Computed values

Compound & Space group & Case & Theory & Remark & Net moment [μB per atom] & lab value \\
\hline
manganese telluride & No. 119 & - & LDA+U & - & 0.00 & - \\
PbCo$_{2}$Fe & No. 225 & - & TM & - & 1.49 & - \\
Cu$_{3}$BaO$_{4}$ & No. 65 & +3% biaxial strain in (010), no Poisson relaxation & GGA-PBEsol & - & 0.06 & - \\
NbCrSr$_{2}$O$_{6}$ & No. 12 & P = 2 GPa & GGA-PBEsol & not the ground state & 0.30 & - \\
RuSrO$_{4}$F & No. 12 & - & AM05 & - & 0.15 & - \\
SnNiF$_{6}$ & No. 148 & -3% [0001] uniaxial strain & DD-r2SCANH & - & 0.25 & - \\
PdPt$_{2}$Cr & No. 123 & - & DFT-LDA & - & 0.64 & - \\
copper selenite & No. 11 & - & r²SCAN & - & 0.18 & CuSeO3 (Pnma): saturation moment per atom 0.16 μB (powder, SQUID magnetometry in 1 T) \\
Co$_{2}$ZnMnSe$_{4}$ & No. 111 & - & revTPSS & - & 1.24 & - \\
AlCo$_{2}$Si & No. 225 & +1.6% biaxial strain in (110), no Poisson relaxation & HISS & - & 0.37 & - \\
CrFeCoGaC & Pmmm & - & DFT-LDA & - & 0.48 & - \\
FeZn & Pm-3m & - & mTASK & - & 1.47 & - \\
VS2 & R-3m & +0.8% biaxial strain in the (0001) plane & r2SCAN+D3(BJ) & - & 0.29 & - \\
Sr2Li2CoO2S2 & I4/mmm & +0.75% uniaxial strain along [001] & HSE & - & 0.30 & - \\
magnesiocoulsonite (V$_{2}$MgO$_{4}$) & - & (001)-plane biaxial strain: +2% & r2SCAN+D3(BJ)-ATM & not the ground state & 0.57 & - \\
Hf3MoCN3 & Pm-3m & - & PBEsol+SOC & - & 0.11 & - \\